First-principles data

Crystal, Space group, Case, Method, Cell volume per atom [Å3/atom], experiment
Pt2Ag5, C2/m, -, PET-OMat-S (machine-learned potential), 17, -
KTlPb2Cl6, R3, (10-10) in-plane biaxial strain of +1%, LDA, 30, -
CuHf3N4, Pm-3m, -, LDA, 11, -
LiSO3F, C2/m, (001) in-plane biaxial strain of -1.5%, HSE06+D3(BJ), 12, unstrained LiSO3F (C2/m): volume 13.50 Å³/atom (diffraction)
Eu2O2Se, P-3m1, -, HSE06, 18, -
BeMgSe2, C2, -, TM, 21, -
Sc2Au2CdCu, I4/mmm, -, PET-MAD-S 1.6 (machine-learned potential), 18, -
Cs6B2S5O, Pm, -, r2SCAN+D3(BJ), 47, -
Ga2Al2As2PSb, P2, -, HSE06, 24, -
La3Hf2ScGa6, Cmmm, -, vdW-DF2, 24, -
Y2Cu2Te, P-6m2, -, PBEsol, 22, -
CNAS (Ca3Al3Si2NbO14), -, -, r2SCAN, 12, -